DFT results

* Y₃TaO₇ (C222₁, orthorhombic), +3.38% [010]/[001] shear strain: DFT (LDA) computed band gap 3.44 eV
* CaCd₂AsBi (P3m1, trigonal): PET-OMAD-S (machine-learned potential) volume 26.5 Å³/atom
* Pb₃Ti₂SnO₉ (Cm, monoclinic), +1.5% [001]/[010] shear strain: DFT-PBEsol computed band gap 2.19 eV
* GaNbO₄ (gallium niobate) (Pmc2₁, orthorhombic): SevenNet-0 (machine-learned potential) energy of formation -2.12 eV/atom
* ordered Al₀.₇₅In₀.₂₅ (Pm3̄m, cubic), biaxially strained by +0.75% in the (111) plane: MACE-MPA-0 (machine-learned potential) (remark: without LO-TO splitting) top optical phonon 219 cm-1
* ordered HfS₀.₅Se₁.₅, isolated sheet: rev-vdW-DF2 computed smallest direct gap 0.867 eV
* PbTe (lead(II) telluride) (P6₃/mmc, hexagonal), ε_biax = -4.5% in the (0001) plane, all other strains zero: GFN1-xTB (tight binding) (remark: without LO-TO splitting) top optical phonon 182 cm-1; vs measured: unstrained PbTe (Fm-3m): highest zone-centre phonon 31.69 cm⁻¹ (300 K, zone-centre TO phonon)
* GaAl3As3P (R3m): GW (G₀W₀@PBEsol) computed smallest direct gap 2.272 eV
* ScInSi2O7 (C2), +1% biaxial strain in the (001) plane: DFT-PBEsol longest distance from Sc to its first shell of neighbours 2.184 Å, strain normal to the (001) plane -1.080 %
* Mn₅Ni₄Zn₃O₁₆ (P4̄m2, tetragonal): PBE+U net moment 0.89 μB/atom
* ScFe₆Ge₆ (P6/mmm, hexagonal), +0.75% [11̄00]/[112̄0] shear strain: DFT-PBE net moment 0.84 μB/atom
* W₂MoReSe₈ (P3m1, trigonal): LAK density of states within about 0.4 eV of the Fermi level 0.151 states/eV per atom, spin polarisation near the Fermi level 77.62 %, largest spin moment on one atom 1.057 μB